HfAuIn [F-43m] by evGW@r²SCAN -> computed VBM–CBM gap 0.6 eV
Zn₅BeS₄Te₂ [P3m1] by r2SCAN meta-GGA -> computed VBM–CBM gap 0.9 eV
GaTi₃C [Cmcm], -2.4% uniaxial strain parallel to [001] by HSE06 hybrid DFT -> computed VBM–CBM gap 0.0 eV
WMoV₂O₁₀ [P4̄] by HSE06+D3(BJ) (remark: not the ground state) -> computed VBM–CBM gap 2.7 eV
Sn₆SSeTe₄ [P3m1], keeping the Ge₆SSeTe₄ lattice by HSE06 hybrid DFT -> computed VBM–CBM gap 0.0 eV
In₂AuPd [P3̄m1], ε_biax = -1.5% in the (0001) plane by HSE12 -> computed VBM–CBM gap 0.0 eV
Sc2TiZnN [P4/mmm] by optB88-vdW -> computed VBM–CBM gap 0.0 eV
2H-zinc monosulfide by PBEsol+D3(BJ) -> computed VBM–CBM gap 2.1 eV [lab value: band gap = 3.91 eV (2H, 2 K, gap at Gamma)]
Ga₃InN₄ [R3m], shear strain of +2.25% between the [11̄00] and [112̄0] directions by HSE06 hybrid DFT -> computed VBM–CBM gap 1.7 eV [lab value: In0.25Ga0.75N (alloy, wurtzite, P63mc): band gap = 2.71 eV (film, spectroscopic ellipsometry)]
B2 RuTi, shear strain of +4.5% between the [001] and [110] directions by HSE06 hybrid DFT -> computed VBM–CBM gap 0.0 eV [lab value: unstrained RuTi (B2, Pm-3m): band gap = 0 eV (a metal, no gap)]
AlHf₄C₂Te [P6̄m2] by DFT (PBEsol) -> computed VBM–CBM gap 0.0 eV
calcium metavanadate [C2/m] by r2SCAN meta-GGA -> computed VBM–CBM gap 3.2 eV
Ti₃Zr₃Ge₂Si [P6̄2m] by PBEsol+DMFT -> computed VBM–CBM gap 0.0 eV
AgCuIn₂ [Pm] by rev-vdW-DF2 -> computed VBM–CBM gap 0.0 eV
B₂PAs [I4̄2d], -3% uniaxial strain parallel to [110] by EV93 -> computed VBM–CBM gap 1.1 eV
Cd₂MgS₂Se [Imm2], under 3 GPa pressure by HSE06 hybrid DFT -> computed VBM–CBM gap 2.5 eV
Zn₂La₄SrBaO₁₀ [I422] by r2SCAN meta-GGA -> computed VBM–CBM gap 3.6 eV
LaH2Br [R-3m], at 4.5 GPa by r²SCAN+D3(BJ)-ATM -> computed VBM–CBM gap 2.7 eV
SnGeSi₂O₈ [C2/m] by AM05 -> computed VBM–CBM gap 2.8 eV
GeSi₃ [Cc], -1.5% uniaxial strain parallel to [100] by MS-B86bl -> computed VBM–CBM gap 0.0 eV
AlCu₇ [Fm3̄m] by AM05 -> computed VBM–CBM gap 0.0 eV
Al₃Ir₄W [P4/mmm] by HSE12+SOC -> computed VBM–CBM gap 0.0 eV
ZnMg₃O₄ [Cmmm], ε_biax = +1% in the (001) plane by HSE06 hybrid DFT -> computed VBM–CBM gap 5.1 eV
B₃N₂P [I4̄m2], -0.8% uniaxial strain parallel to [110] by MS2 -> computed VBM–CBM gap 1.6 eV
CaBaS₂ [R3̄m] by SOGGA11-X -> computed VBM–CBM gap 4.9 eV
1T-titanium(IV) telluride, shear strain of +3% between the [11̄00] and [112̄0] directions by HSE06+D3(BJ) -> computed VBM–CBM gap 0.0 eV [lab value: unstrained TiTe2 (P-3m1): band gap = 0 eV (metallic, no gap)]
SnMgPb₂Te₄ [P4mm], keeping the Pb₂CdSnTe₄ lattice by DFT (PBEsol) (remark: doubtful: the gap is so narrow that the bands may be crossed or inverted) -> computed VBM–CBM gap 0.1 eV
ZnPtBa [P6₃/mmc], +2% axial strain along [112̄0] at fixed cross-section by r²SCAN+D3(BJ) -> computed VBM–CBM gap 0.0 eV
Cd4Zn3Se7 [R3m] by r2SCAN meta-GGA -> computed VBM–CBM gap 1.1 eV
Heusler InPd₂Mg by HISS -> computed VBM–CBM gap 0.0 eV
AlGaAu₂Zr₂ [P6̄m2] by HISS -> computed VBM–CBM gap 0.0 eV
Cd2AgGaTe4 [I-42m] by HSE06 hybrid DFT -> computed VBM–CBM gap 1.3 eV